Computed values

According to PBEsol, delafossite InAgO2 [R-3m] has a cell volume per atom of 14.7 Å3/atom. Experimentally, it has a volume of 14.63 Å³/atom (diffraction).
At the PET-OMat-S (machine-learned potential) level, orthorhombic PdNi₃GeSi [#51] (at 4.5 GPa) shows a cell volume per atom of 12.2 Å3/atom.
According to EAM (force field), tetragonal Fe [#139] (remark: doubtful) has a cell volume per atom of 12.2 Å3/atom. In the lab, Fe (Im-3m) shows a volume of 11.70 Å³/atom (8 K, diffraction).
According to MACE-MPA-0 (machine-learned potential), Pb3Ti2SnO9 [Pm] (+0.8% uniaxial strain along [010]) has a cell volume per atom of 14.7 Å3/atom.
According to optB88-vdW, Li2PdAl [F-43m] has a cell volume per atom of 14.1 Å3/atom. Measurements on Li2PdAl (F-43m) find a volume of 13.72 Å³/atom (diffraction).
At the PBEsol+D3(BJ) level, cubic LiH [#225] (-1.6% uniaxial strain along [111]) shows a cell volume per atom of 7.2 Å3/atom. As measured, unstrained LiH (Fm-3m) has a volume of 8.45 Å³/atom (diffraction).
According to MACE-MPA-0 (machine-learned potential), B2 MnPt [#221] (remark: not the ground state) has a cell volume per atom of 15.1 Å3/atom. Experimentally, MnPt (P4/mmm) has a volume of 14.66 Å³/atom (diffraction).
According to PBE+U, cubic K₂LiCrF₆ [#225] has a cell volume per atom of 13.4 Å3/atom.
According to LDA, cubic YAl₃N₄ [#215] (at 4 GPa) has a cell volume per atom of 11.6 Å3/atom.
At the PET-MAD-S 1.6 (machine-learned potential) level, monoclinic Sr₂ZnWO₆ [#14] (+0.75% uniaxial strain along [010]) shows a cell volume per atom of 12.5 Å3/atom. Measurements on unstrained Sr2ZnWO6 (P21/c) find a volume of 12.52 Å³/atom (diffraction).
At the PBEsol level, orthorhombic Cs₄SnTeS₃ [#44] (Cm order with 33% unlike pairs) shows a cell volume per atom of 40.0 Å3/atom.
According to PBE, trigonal Cd₂AsBr [#156] (-0.5% biaxial strain in the (0001) plane) has a cell volume per atom of 32.8 Å3/atom.